Computed values

According to HSE06, LaInTe2 (Amm2, orthorhombic) has a computed band gap of 0.45 eV.
At the HSE06 level, SrAlCmO4 (I4mm) shows a computed band gap of 4.80 eV.
According to HSE06, C26H16N6 (P-1, triclinic) has a computed band gap of 2.77 eV.
At the HSE06 level, KBaPdH3 (P63/mmc, hexagonal) shows a computed band gap of 2.25 eV.
At the HSE06 level, open-framework Si (Si24) (Cmcm, orthorhombic) shows a computed band gap of 1.52 eV. Experimentally, it has a band gap of 1.3 eV (open-framework Si24, quasidirect).
At the HSE06 level, Na2ReN3 (Cmc21) shows a computed band gap of 2.70 eV.
At the HSE06 level, K3Sr2PuO6 (C2/m, monoclinic) shows a computed band gap of 3.16 eV.
At the HSE06 level, TlPbTiBr6 (P1) shows a computed band gap of 2.48 eV.
According to HSE06, CsAuThTe3 (Cmcm) has a computed band gap of 1.56 eV.
According to HSE06, pyroxene SrCoGe2O6 has a computed band gap of 3.55 eV.
At the HSE06 level, C12H13ClO4 (P-1) shows a computed band gap of 3.87 eV.
According to HSE06, KHgBe2F8 (C2/m, monoclinic) has a computed band gap of 1.12 eV.
According to r2SCAN, Ti12AuGa3 (Pmmm, orthorhombic) has a computed band gap of 0.00 eV.
According to HSE06, PtCr2O8 (C2/m) has a computed band gap of 2.11 eV.
At the HSE06 level, FrPdH (Cmcm, orthorhombic) shows a computed band gap of 1.87 eV.
At the HSE06 level, C24H20N2O6 (P-1, triclinic) shows a computed band gap of 3.34 eV.
According to HSE06, KAuBrCl2 (C2/m, monoclinic) has a computed band gap of 1.61 eV.
According to HSE06, C12H11NO2S (P-1) has a computed band gap of 3.16 eV.
According to HSE06, BaCaMgBr6 (P-31c) has a computed band gap of 5.72 eV.
According to HSE06, Cu2GeTe4 (I-42m) has a computed band gap of 0.00 eV.
According to HSE06, Cs3K3HgCl8 (R-3m, rhombohedral) has a computed band gap of 4.12 eV.
At the GW (G₀W₀@r2SCAN) level, SrZnO2 (Pnma, orthorhombic) shows a computed band gap of 4.41 eV. As measured, SrZnO2 (Pnma) has a band gap of 3.95 eV (nanostructure, optical absorption edge).
According to HSE06, SrRuO3 (Pnma, orthorhombic) has a computed band gap of 0.70 eV. In the lab, it shows a band gap of 0 eV (a metal, no gap).
According to HSE06, Zn2Mn9O13 (P-1, triclinic) has a computed band gap of 1.04 eV.